Computed values

KLaZr2O6 in I-42m, +2.4% biaxial strain in the (001) plane, other dimensions held
functional: PBEsol
calculated smallest direct gap: 3.453 eV

HfSSe, sheet, +2.25% biaxial strain in its plane
functional: rSCAN
hole mass (harmonic mean over directions): 0.238 m_e
energy relative to the unstrained cell: 11.19 meV/atom
mean in-plane stress, positive in tension: 1.997 N/m

NaFeO₂ (sodium ferrite) in R3̄m, spins alternating (11-20) planes
functional: LDA
net magnetic moment: 0.00 μB per atom

Ag2NiGeO4 in Pmm2, +2% biaxial strain in the (001) plane
functional: PBEsol
lattice constant a: 2.903 Å
lattice constant b: 3.839 Å
lattice constant c: 8.482 Å
density: 7.221 g/cm³
mean distance to the nearest neighbour: 2.026 Å
shortest distance from O to its first shell of neighbours: 1.867 Å

GeSi₃ in P3m1, +1.2% biaxial strain in the (0001) plane
functional: PBE
strain normal to the (0001) plane: -0.323 %

GaAlNAs in P1, Cm order with 67% unlike pairs
functional: r²SCAN
volume: 16.4 Å³ per atom

Ni₂Th in Fd3̄m
functional: MACE-MPA-0 (machine-learned potential)
volume: 16.6 Å³ per atom
expt.: Ni2Th (P6/mmm): volume = 17.50 Å³/atom (diffraction)

Nb3TaC4 in R-3m
functional: PET-OMat-S (machine-learned potential)
lowest optical phonon at the zone centre (negative if imaginary): 86.33 cm⁻¹

In₃ScO₆ in P3̄m1
functional: PBEsol
remark: doubtful: it includes the strain energy of another functional's geometry
formation energy: -2.04 eV per atom

SnSi₄C₅ in R3m
functional: PET-OMat-S (machine-learned potential)
formation energy: 0.05 eV per atom

fluorite-type barium fluoride
functional: PBE
static dielectric constant: 9.1
expt.: static permittivity = 7.32

Nb₂ZrHf₂N₅ in Immm, +2.25% biaxial strain in the (001) plane
functional: PET-OMAD-S (machine-learned potential)
energy relative to the unstrained cell: 15.24 meV/atom
mean in-plane stress, positive in tension: 9.516 GPa

Ti3Nb2C2N3 in Imm2, -2.25% biaxial strain in the (001) plane
functional: r²SCAN
volume: 10.0 Å³ per atom

α-rhodium sesquioxide, +1% biaxial strain in the (0001) plane
functional: HSE06
calculated band gap: 2.38 eV
expt.: unstrained Rh2O3 (I, R-3c): band gap = 1.4 eV

CrPb₂O₄ in I4₁/acd
functional: PBE+U
largest spin moment on one atom: 2.670 μB

HfZrO₄ (HZO) in P4̄m2
functional: SevenNet-0 (machine-learned potential)
formation energy: -3.43 eV per atom